DFT results

We ran PBE+D3(BJ) on GeSiO4 (C2) (-1.5% uniaxial strain along [001]) (remark: doubtful) and found that its hole mass (harmonic mean over directions) is 8.873 m_e. When HfSSe (P3m1) is calculated with DFT (LDA), the bulk modulus is 43 GPa. When ordered Si0.5Ge0.5 (P21/m) ((001) plane strained biaxially by +1.2%) is calculated with Tersoff (force field) (remark: without LO-TO splitting), the top optical phonon is 507 cm-1. In experiments on Si0.5Ge0.5 (diamond-type random alloy, Fd-3m), the highest zone-centre phonon is 490 cm⁻¹ (film, 300 K, Raman scattering). When ordered MgSn0.5Si0.5N2 (I-4) is calculated with DFT-PBE, the bulk modulus is 144 GPa. We ran DFT-PBE on LaLuAl2O6 (I-42m) (at 1.5 GPa) and found that its lattice constant a is 5.290 Å, its lattice constant c is 7.565 Å, its density is 7.277 g/cm³, its mean distance to the nearest neighbour is 2.002 Å, its shortest distance from O to its first shell of neighbours is 1.891 Å and its longest distance from O to its first shell of neighbours is 1.918 Å. We ran PW91 on NiCu (P-6m2) (remark: doubtful) and found that its net moment is 0.07 μB/atom. We ran DFT (LDA) on orthorhombic Co2Si and found that its density of states within about 0.4 eV of the Fermi level is 1.000 states/eV per atom and its largest spin moment on one atom is 0.000 μB. When Li3Ga3VO8 (C2/m) is calculated with PBE+U, the calculated gap between filled and empty bands at the mesh's k-points, which can be wider than the band gap (0 if under 0.1 eV) is 1.85 eV. We ran SevenNet-0 (machine-learned potential) on ordered Hg0.25Cd0.75S0.5Se0.5 (P3m1) and found that its energy of formation is -0.51 eV/atom. When ordered Al0.75Ga0.25Sb0.5As0.5 (Cmm2) ((001) plane strained biaxially by +1.2%) is calculated with PET-OMAD-S (machine-learned potential), the energy relative to the unstrained cell is 2.010 meV/atom and the mean in-plane stress, positive in tension is 1.010 GPa. When VCoSi (Amm2) (-1.5% biaxial strain in the (001) plane) is calculated with DFT-PBEsol, the longest distance from Co to its first shell of neighbours is 2.731 Å and the strain normal to the (001) plane is 1.064 %. We ran rVV10 on WRe3O12 (Pmm2) (+1.6% uniaxial strain along [100]) and found that its volume is 12.6 Å³/atom. We ran DFT-PBEsol on Ba2ZrTiO6 (Fm-3m) and found that its volume is 13.5 Å³/atom. We ran MACE-MPA-0 (machine-learned potential) on ordered CsFeCl1.5I1.5 (Cm) (remark: doubtful: it relaxed to a cell whose proportions differ from the given one's by over 8%; without LO-TO splitting) and found that its top optical phonon is 271 cm-1. We ran DFT-PBEsol on Bi2Os2O7 pyrochlore (+1.5% biaxial strain in (001), no Poisson relaxation) and found that its energy relative to the unstrained cell is 7.035 meV/atom and its mean in-plane stress, positive in tension is 6.295 GPa. We ran DFT-PBEsol on Mn6ZnSnC2 (P4/mmm) (uniaxial strain ∥ [100]: +1.2%) and found that its net moment is 0.82 μB/atom. As measured, unstrained MnSn0.166667Zn0.166667C0.333333 (alloy, Pm-3m) has a saturation moment per atom of 0.192 μB (1.8 K, isothermal magnetization M(H)).